First-principles data

PBEsol gives CsBiF4 [No. 166] (at 1.5 GPa) a V/N of 19 Å³/atom.

PBEsol predicts that TaTiN2 [Cm] has a DOS within ~0.2 eV of EF of 0.611 states/eV per atom.

PBE+U predicts that PbFeF4 [I4/mcm] has a lattice parameter a of 5.832 Å and a cell parameter along the c axis of 11.23 Å.

MACE-MPA-0 (machine-learned potential) gives LaFePtSn2 [No. 119] (remark: without LO-TO splitting) a highest Γ-point phonon frequency of 181 cm⁻¹.

HSE06 predicts that ordered Ca0.5Ba0.5TiO3 [No. 123] (on the lattice of CaPbTi2O6) has a theoretical bandgap of 3.2 eV.

SevenNet-l3i5 (machine-learned potential) gives chalcopyrite CuAlTe2 a lowest zone-center optical phonon frequency (negative if imaginary) of 57.35 cm⁻¹.

SCAN gives YbMg2SbBi [No. 156] (-0.75% uniaxial strain along [0001]) a V/N of 28 Å³/atom.

HSE06 predicts that TaMo3S5Se3 [No. 156] (+3% biaxial strain in the (0001) plane, other dimensions held) has a theoretical bandgap of 0.0 eV.

GLLB-SC predicts that B-Ta2O5 (-1.2% biaxial strain in the (001) plane) has a theoretical direct gap Eg,dir of 5.901 eV. As measured, unstrained Ta2O5 (Amm2) has a band gap of 4.0 eV (powder, diffuse reflectance).

PBEsol predicts that GaAlAsSb [R3m] has a ΔEf of -0.2 eV/atom.

PBE gives Bi-IV a lattice parameter a of 11.54 Å, a b-axis length of 6.791 Å, a cell parameter along the c axis of 6.623 Å, a ρ of 10.70 g/cc, an average nearest-neighbour interatomic distance of 3.320 Å and a minimum first-shell distance around Bi of 3.292 Å. In the lab, Bi (Cmce) shows a = 4.53, c = 4.87 Å (film, 1 layer, 295 K, STM, on the paper's own axes). In the lab, Bi (rhombohedral, R-3m) shows a density of 9.8 g/cm³ (298 K).

PBE+D3(BJ) predicts that ordered W0.5Mo0.5SSe [No. 187] (-4.5% biaxial strain in the (0001) plane, other dimensions held) has an E_strained − E_unstrained of 68.88 meV/atom and a ⟨σ∥⟩ (tension positive) of -14.45 GPa.

r²SCAN gives CoZnO3 [No. 148] (+1% uniaxial strain along [0001]) a maximum atom-resolved spin moment of 0.649 Bohr magnetons.

PET-OMat-S (machine-learned potential) predicts that PbSiGe2 [P-4m2] has an elastic stiffness coefficient c44 of 33.12 GPa, a ν (Hill average) of 0.284, a longitudinal wave speed cL in a polycrystal of 3.730 km s⁻¹, a S-wave velocity of the polycrystalline material of 2.050 km s⁻¹ and a Debye temperature from elastic constants of 226.4 K.

revTPSS gives TiRuCN [No. 160] a ΔEf of -0.4 eV/atom.

SCAN gives ordered SrZr0.5Ti0.5O3 [No. 99] (on the lattice of Ba2ZrTiO6) a theoretical bandgap of 3.0 eV.

PW91 predicts that Cu2ScAlO4 [No. 164] has a V/N of 12 Å³/atom.

optB88-vdW gives ZrN [P63/mmc] (remark: doubtful) a mean magnitude of the group velocity on the Fermi surface of 4.615 10⁵ m/s.

PBE predicts that Zr2Fe4InAs [No. 166] (on the lattice of Ti2Fe4InAs) has an average nearest-neighbour interatomic distance of 2.485 Å and an average distance from the Zr site to its 14 nearest neighbors of 2.732 Å.

PBEsol predicts that V [No. 229] has an incompressibility of 198 GPa. Measurements on it find a bulk modulus of 158 GPa.

r²SCAN gives ordered In0.75Al0.25Sb0.5As0.5 [No. 5] a lattice parameter a of 13.84 Å, a b-axis length of 6.236 Å, a cell parameter along the c axis of 6.228 Å, a ρ of 5.271 g/cc, an average nearest-neighbour interatomic distance of 2.596 Å and an interaxial angle β in the conventional cell of 116.3 °.

PBEsol gives NbP [No. 109] (at 6 GPa) a lowest zone-center optical phonon frequency (negative if imaginary) of 191.3 cm⁻¹.

MACE-MPA-0 (machine-learned potential) predicts that ordered PdNiGe0.5Si0.5 [No. 187] has an elastic stiffness coefficient c44 of 45.74 GPa.

MACE-MPA-0 (machine-learned potential) gives L12 TaCo3 (at 5 GPa) a V/N of 12 Å³/atom. Measurements on TaCo3 (Pm-3m) at ambient pressure find a volume of 12.36 Å³/atom (diffraction).